DFT results

compound  space group  case  theory  remark  result  observed
Ti4NbGa3  No. 139  -  optB88-vdW  -  density of states within about 0.2 eV of the Fermi level 0.491 states/eV per atom  -
Mo2AlC (11-20)  No. 160  7.5 Å film  r2SCAN+SOC  -  density of states within about 0.2 eV of the Fermi level 0.670 states/eV per atom  -
Y4AgAl3  -  (110) surface slab, about 10 Å thick, with In for the outermost Al  HSE  -  density of states within about 0.2 eV of the Fermi level 0.529 states/eV per atom  -
TaCuZn2 (110)  No. 123  7.9 Å film  HSE  -  density of states within about 0.2 eV of the Fermi level 0.279 states/eV per atom  -
Nb4W3Mo2 (10-10)  No. 164  15.6 Å film  r²SCAN  -  density of states within about 0.2 eV of the Fermi level 0.736 states/eV per atom  -
corundum-type V2O3 (11-20)  -  7.2 Å film  GGA-PBEsol  -  density of states within about 0.2 eV of the Fermi level 0.529 states/eV per atom; spin polarisation near the Fermi level 12.27 %; largest spin moment on one atom 0.759 μB  -
Be2Hf  P6/mmm  -  SCAN+rVV10  -  density of states within about 0.2 eV of the Fermi level 0.511 states/eV per atom; mean Fermi velocity 5.090 10⁵ m/s  -
SrAgCu  -  (11-20) film, about 11 Å thick, with Au for the outermost Ag  GGA-PBEsol  doubtful  density of states within about 0.2 eV of the Fermi level 0.411 states/eV per atom  -
ScPd2AgGa2  No. 164  -  r²SCAN  -  density of states within about 0.2 eV of the Fermi level 0.403 states/eV per atom  -
Nb2Co  -  (101) surface slab, about 10 Å thick, with Mn for the outermost Co  SG4  -  density of states within about 0.2 eV of the Fermi level 1.284 states/eV per atom  -
CoPd  No. 164  -  HSE  -  density of states within about 0.2 eV of the Fermi level 0.591 states/eV per atom; spin polarisation near the Fermi level -62.99 %; largest spin moment on one atom 2.207 μB  Co0.5Pd0.5 (alloy, Fm-3m): ordered moment 1.97 μB (for Co, magnetic diffuse neutron scattering)
Cd4HgO5 (100)  No. 12  19.3 Å film  optPBE-vdW  -  density of states within about 0.2 eV of the Fermi level 0.087 states/eV per atom  -
Mg3HfAu4  P4/mmm  (110) surface, 4.6 Å film  HSE  doubtful  density of states within about 0.2 eV of the Fermi level 0.578 states/eV per atom  -
Hf2Au2In (100)  No. 136  11.2 Å film  vdW-DF-cx  -  density of states within about 0.2 eV of the Fermi level 0.776 states/eV per atom  -
Bi2AsTe (10-10)  No. 166  7.8 Å film  r²SCAN  doubtful  density of states within about 0.2 eV of the Fermi level 0.460 states/eV per atom  -
MgLaSi2 (110)  No. 141  6.0 Å film  r2SCAN+SOC  -  density of states within about 0.2 eV of the Fermi level 0.493 states/eV per atom  -